When CdI2 (P63mc) is measured, the smallest direct gap is 3.8 eV (at an unstated temperature, by optical reflectivity, on a single crystal). HSE03 gives a sheet of CdI2 (P-3m1) (1 layer) a calculated smallest direct gap of 3.467 eV and a hole mass (harmonic mean over directions) of 0.668 m_e. HISS+SOC gives the (110) facet of cubic IrRaNaH$_6$ (F$\bar{4}$3m) (slab thickness = 8.4 Å) (remark: doubtful: the cells may differ in a second way, such as a distortion that only some of them made, so their differences needn't come from the stated change) a calculated smallest direct gap of 4.221 eV. HISS predicts that the (001) facet of orthorhombic distrontium silicate (Sr$_2$SiO$_4$) (Fddd) (slab thickness = 6.4 Å) has a calculated smallest direct gap of 5.704 eV. DFT (PBEsol) gives a (100) film of Rb2PBr5 (about 12 Å thick (on the ordered crystal's own axes), with I for the outermost Br) a calculated smallest direct gap of 2.146 eV. hybrid DFT (HSE06) predicts that monoclinic B$_5$P$_2$AsSb$_2$ (C2) has a calculated smallest direct gap of 2.444 eV and a hole mass (harmonic mean over directions) of 0.268 m_e. When bulk Bi2Se3 (rhombohedral, R-3m) is measured, the band gap is 0.3 eV (single crystal). optB86b-vdW predicts that the (100) facet of monoclinic dibismuth triselenide (Bi$_2$Se$_3$) (P2$_1$/m) (slab thickness = 21.7 Å) has a calculated smallest direct gap of 1.145 eV. hybrid DFT (HSE06) predicts that the (11$\bar{2}$0) facet of rhombohedral ordered Cd$_{0.2}$Hg$_{0.6}$Zn$_{0.2}$Te (R3m) (slab thickness = 4.5 Å) has a calculated smallest direct gap of 2.264 eV. DFT (PBEsol) gives the (001) facet of triclinic KHSe$_3$ (P$\bar{1}$) (slab thickness = 6.3 Å) a calculated smallest direct gap of 1.387 eV. rVV10 gives Re2SSe3 (P-1, triclinic) a calculated smallest direct gap of 0.981 eV. DFT (PBEsol) predicts that the (11-20) surface of Cd3Zn2SeTe4 (R3m) (8.8 Å film) has a calculated smallest direct gap of 1.461 eV. HISS gives rhombohedral uranium difluoride dioxide (UO$_2$F$_2$) (R$\bar{3}$m) a calculated smallest direct gap of 6.419 eV and a hole mass (harmonic mean over directions) of 4.711 m_e. HSEsol predicts that the (11$\bar{2}$0) facet of rhombohedral ordered Cd$_{0.5}$Hg$_{0.5}$Se$_{0.5}$Te$_{0.5}$ (R3m) (slab thickness = 6.7 Å) has a calculated smallest direct gap of 1.604 eV.